Simulation summary

WRuIr₂ (space group P4/mmm) / DFT-r2SCAN / volume: 14.3 Å³/atom
Li₂AgAsS₄ (space group I4̄) / DFT-r2SCAN / volume: 21.3 Å³/atom
CoSn₂O₆ (space group P4₂/mnm) / r2SCAN+U+rVV10 / volume: 10.8 Å³/atom
Cs23Ti12O35 (space group P1) / r2SCAN+U / volume: 23.4 Å³/atom
Pd₂O(SO₄) (space group P222) / r2SCAN+rVV10 / volume: 12.2 Å³/atom
GeTa₂Te₆ (space group P1̄), without spin polarization / r2SCAN+rVV10 / volume: 28.5 Å³/atom
MnP (space group Pnma) / DFT-PBEsol / volume: 11.1 Å³/atom; vs observed: volume 12.34 Å³/atom (diffraction)
CuAu2GeP2 (space group Cc) / r2SCAN+rVV10 / volume: 19.3 Å³/atom
technetium trioxide (space group P6/mmm) / DFT-r2SCAN / volume: 14.2 Å³/atom
zinc germanium nitride (space group P4̄m2) / DFT-r2SCAN / volume: 11.3 Å³/atom; vs observed: ZnGeN2 (Pna21): volume 11.40 Å³/atom (diffraction)
Fe₂AlSb (space group P2₁) / r2SCAN+rVV10 / volume: 14.7 Å³/atom
Zn₄InP₅ (space group Pca2₁) / r2SCAN+rVV10 / volume: 18.2 Å³/atom
WSb2F (space group Pmmn) / r2SCAN+rVV10 / volume: 22.1 Å³/atom
Y2Te2S (space group Immm) / r2SCAN+rVV10 / volume: 30.9 Å³/atom
YScO₂(O₂) (space group Imma) / DFT-r2SCAN / volume: 11.8 Å³/atom
In (space group R-3m), no spin / DFT-r2SCAN / volume: 27.2 Å³/atom; vs observed: In (I4/mmm): volume 26.14 Å³/atom (diffraction)
Rb₈Sr₆Lu₆SnTe₇O₄₂ (space group R3̄) / DFT-r2SCAN / volume: 13.8 Å³/atom
AuScTe₃ (space group P1) / r2SCAN+rVV10 / volume: 28.0 Å³/atom
CoPt₂Te₄ (space group P3m1) / r2SCAN+rVV10 / volume: 23.1 Å³/atom
CaIrO₃F (space group Pc) / DFT-r2SCAN / volume: 13.0 Å³/atom
CoNi2P (space group P-4) / r2SCAN+rVV10 / volume: 10.5 Å³/atom
hexagonal yttrium manganite (space group P6₃cm) / r2SCAN+U / volume: 12.4 Å³/atom; vs observed: volume 12.41 Å³/atom (293 K, diffraction)
AgGeSiTe₄ (space group Pbcm) / r2SCAN+rVV10 / volume: 31.8 Å³/atom
TaMn₂C₂ (space group R3̄m) / DFT-PBEsol / volume: 10.3 Å³/atom
Mg₂Ga₂O₅ (space group P3̄m1) / DFT-r2SCAN / volume: 10.8 Å³/atom
ruthenium trioxide (space group R3̄c) / r2SCAN+rVV10 / volume: 10.7 Å³/atom
ZrNb2O5 (space group R-3) / DFT-r2SCAN / volume: 13.6 Å³/atom
CoSiTe4 (space group P21) / r2SCAN+rVV10 / volume: 25.7 Å³/atom
Mn2Pd2ZnGa (space group P4/mmm) / DFT-r2SCAN / volume: 14.4 Å³/atom
KCu₂Ni₂S₃ (space group Pmm2) / DFT-r2SCAN / volume: 16.8 Å³/atom
iron(II) oxide (space group C2/c) / r2SCAN+U / volume: 10.3 Å³/atom; vs observed: FeO (R-3m): volume 10.07 Å³/atom (8 K, diffraction)
Ge₅Te₃ (space group C2/m) / r2SCAN+rVV10 / volume: 29.2 Å³/atom